Simulation summary

Within r2SCAN, TiTc (Pm-3m) is found to have a volume per atom of 14.8 Å^3/atom. When it is measured, the volume is 15.04 Å³/atom (diffraction).
Within r2SCAN+U, CsFeF4 (I4_1/a) is found to have a largest atom-resolved magnetic moment of 3.88 μB, a spontaneous magnetization of 0.00 T and a magnetic energy difference ΔE = E_other − E_FM (lowest-energy other order) of -1 meV per magnetic atom.